tetragonal Mg$_{5}$Zr$_{4}$(100) surface (#139), d$_{slab}$ = 9.8 Å by r²SCAN => average nearest-neighbor distance 3.075 Å, vertical distance between the film's topmost and bottommost nuclei 8.088 Å, closest atom–atom distance 3.008 Å
monoclinic In$_{2}$Ga$_{5}$P$_{7}$ (#8), Zn substitutional on Ga (site 1 of 5), 1 of 10 replaced by HSE06 => calculated largest gap near E$_{F}$ 2.018 eV, calculated HOMO-LUMO energy gap ΔE$_{HL}$ 0.000 eV
Ba2CaTeO6 (Fm-3m), (110) surface, 5.9 Å film by HISS+SOC => electron affinity (EA) 2.37 eV
monoclinic ordered Sc$_{0.75}$Ga$_{0.25}$N (#12) by LDA => calculated largest gap near E$_{F}$ 0.446 eV, calculated HOMO-LUMO energy gap ΔE$_{HL}$ 0.446 eV
MgLuAlO4 (R3m), (11-20) surface, 6.7 Å film by HISS => ionization potential (IP) 7.18 eV
beta-LFP by r²SCAN => largest on-site spin moment 3.533 μB; vs experimental value: LiFePO4 (Pnma): ordered moment = 4.09 μB (for Fe)
Sc2AsO (R-3m) by HSE06 => bulk modulus B 122 GPa
orthorhombic GdLa$_{3}$O (#65), Sc substitutional on Gd, 1 of 6 replaced by HSE06 (remark: doubtful: it includes the strain energy of another functional's geometry) => substitution energy -0.09 eV